First-principles data

| Crystal | Symmetry | Case | Theory | Remark | Result | experiment |
|---|---|---|---|---|---|---|
| orthorhombic ThTiB4 | #65 | neutral thorium vacancy, 24-atom supercell, referenced to the pure elements | PET-MAD-S 1.6 (machine-learned potential) | - | defect formation enthalpy ΔHf 5.4 eV | - |
| monoclinic ScAl3O6 | #8 | neutral oxygen vacancy (next to 2 Al and 1 Sc), 30-atom supercell, referenced to the pure elements | PBEsol | doubtful: it includes the strain energy of another functional's geometry | defect formation enthalpy ΔHf 6.3 eV | - |
| SnGe2O6 | C2 | - | PBEsol | doubtful | average nearest-neighbor distance ⟨dNN⟩ 1.775 Å; mean nearest-neighbour (NN) distance of germanium for a coordination number of 4 1.759 Å | - |
| orthorhombic Ni2GaAs(010) | #31 | 10.9 Å thick layer | r2SCAN | - | work function Φ 4.4 eV | - |
| orthorhombic BaSr2Ti3O9 | #65 | neutral oxygen vacancy (site 2 of 4), periodic cell with 30 atoms | PBE+U | - | highest spin magnetic moment among all atomic sites 0.440 μ_B | - |
| NbWS4 | - | two-dimensional (2D) nanosheet | PBE | doubtful: it includes the strain energy of another functional's geometry | formation energy per atom -0.9 eV/atom | - |
| In2Ga2As3Sb | Pmm2 | - | PET-MAD-S 1.6 (machine-learned potential) | - | Debye temperature derived from elastic moduli 258.1 K | - |
| CuSnO2 | - | substitutional silver impurity at the copper site in a sheet, 11.1% Ag substitution | PBE | - | geometric thickness (center to center of the outermost atoms) 2.488 Å; ⟨dNN⟩ (dopant site, 4-fold coordination) 2.281 Å; change in the in-plane area per atom 0.799 % | - |
| SnGeSi4 | P-1 | - | PET-OMat-S (machine-learned potential) | - | formation energy per atom 0.1 eV/atom | - |
| hcp Co | - | - | PBE | - | D(E) averaged from about 0.2 eV below to about 0.2 eV above EF 0.840 states/eV per atom; spin polarisation in the vicinity of the Fermi level -62.18 %; highest spin magnetic moment among all atomic sites 1.655 μ_B | ordered moment = 1.71 μB (powder, for Co) |
| Si | - | - | PBE | - | volume per atom 20 Å³/atom | volume = 20.02 Å³/atom (298 K, diffraction) |
| AlIn4GaTe3Se3 | - | two-dimensional (2D) nanosheet | r2SCAN | - | average nearest-neighbor distance ⟨dNN⟩ 2.591 Å; geometric thickness (center to center of the outermost atoms) 5.485 Å; lattice constant a 7.106 Å; lattice parameter b 12.32 Å; mean nearest-neighbour (NN) distance of indium for a coordination number of 4 2.753 Å; mean nearest-neighbour (NN) distance of aluminum for a coordination number of 4 2.577 Å | - |